compound & symmetry & case & method & computed electronic band gap [eV] & lab value \\
\hline
Ta2VCN2 & Ama2 & - & r2SCAN+rVV10 & 0.0 & - \\
CaHOI & P63mc & at 1.5 GPa & r2SCAN & 4.0 & - \\
Cu2HgSnSe2STe & Cm & - & r2SCAN+SOC & 0.0 & - \\
LiScPb2O6 & R3 & +1.6% uniaxial strain along [11-20] & DD-RSH-CAM+SOC & 2.8 & - \\
ilmenite-type ZnSnO₃ & R-3 & - & PBEsol & 1.4 & band gap = 3.7 eV (powder, optical absorption) \\
cubic Rb₂KGaF₆ & - & - & HSE06 & 8.3 & - \\
TiRuSi2 & Pmn21 & - & HSE06 & 0.0 & - \\
tetragonal Al1 Co1 Ti1 & I4mm & -1% uniaxial strain parallel to [001] & HSE06 & 0.0 & - \\
Nb6Ga2C & P4/mmm & - & HSE06 & 0.0 & - \\
monoclinic ordered Al₁.₅Ga₀.₅O₃ & Pc & +2% strain along [010], no Poisson relaxation & r2SCAN & 5.1 & Al1.5Ga0.5O3 (alloy, R-3c): band gap = 7.88 eV (film, XPS energy-loss onset) \\
Sr2MgAlIn2 & Cm & - & HSEsol+SOC & 0.0 & - \\
orthorhombic Au1 Ca1 Ni1 & Imma & - & PBEsol & 0.0 & - \\